We ran DFT-PBEsol on LaTaO<sub>4</sub> (space group #119) (uniaxially strained by -0.5% along [110]) and found that its mean lateral strain ε<sub>lat</sub> is 0.208 %.
We ran MACE-MPA-0 (machine-learned potential) on SnGeO4 (space group Cc) and found that its volume per atom is 23.4 Å3/atom.
When FeCo<sub>2</sub> (space group #12) (uniaxially strained by +1.5% along [001]) is calculated with MEAM (force field), the volume per atom is 11.4 Å3/atom.
We ran GFN1-xTB (tight binding) on NbMo<sub>3</sub>Se<sub>8</sub> (space group #25) (-0.75% equibiaxial strain in (001)) (remark: doubtful: it relaxed to a cell whose proportions differ from the given one's by over 8%) and found that its density of states N(E) averaged over approximately E<sub>F</sub> ± 0.4 eV is 0.318 states/eV per atom, its E<sub>strained</sub> − E<sub>unstrained</sub> is 0.740 meV atom⁻¹ and its mean in-plane stress (negative in compression) is -0.883 GPa.
We ran DFT-PBEsol on SrTi<sub>2</sub>ZrO<sub>6</sub> (space group #123) (at 12 gigapascals) and found that its density of states N(E) averaged over approximately E<sub>F</sub> ± 0.2 eV is 0.444 states/eV per atom.
We ran DFT (LDA) on NbSiCSn (space group #156) and found that its computed band gap E<sub>g</sub> is 0.00 eV.
We ran rev-vdW-DF2 on ordered WSe<sub>0.5</sub>Te<sub>1.5</sub> (space group #187) and found that its ρ is 9.412 g cm⁻³, its mean nearest-neighbor separation is 2.674 Å, its unit-cell parameter a is 3.480 Å and its mean W-site bond distance (CN = 6) is 2.687 Å.
We ran DFT (r2SCAN) on InGa<sub>2</sub>Sb<sub>3</sub> (space group #119) (+1.2% equibiaxial strain in (100)) and found that its E<sub>strained</sub> − E<sub>unstrained</sub> is 2.608 meV atom⁻¹ and its mean in-plane stress (negative in compression) is 1.126 GPa.
When FeGe<sub>2</sub> (space group #69) (-2% equibiaxial strain in (110)) is calculated with RPBE (remark: doubtful: the run may have ended in a false, metastable or unconverged electronic or spin state), the density of states N(E) averaged over approximately E<sub>F</sub> ± 0.4 eV is 0.400 states/eV per atom and the largest local magnetic moment (spin contribution) is 1.318 μB. Experimentally, unstrained FeGe2 (tetragonal Al2Cu type, I4/mcm) has an ordered moment of 1.2 μB (for Fe).
We ran PET-OMAD-S (machine-learned potential) on Zr<sub>3</sub>CN (space group #161) (+1% equibiaxial strain in (10-10)) and found that its volume per atom is 14.7 Å3/atom.
We ran DFT-PBEsol on InAlCO (space group P3m1) (+2.4% biaxial strain in the (0001) plane) and found that its E<sub>strained</sub> − E<sub>unstrained</sub> is 10.40 meV atom⁻¹ and its mean in-plane stress (negative in compression) is 4.930 GPa.
When La<sub>2</sub>Mn<sub>10</sub>Ni (space group #139) is calculated with DFT-PBE, the net magnetic moment μ is 0.68 μ_B/atom.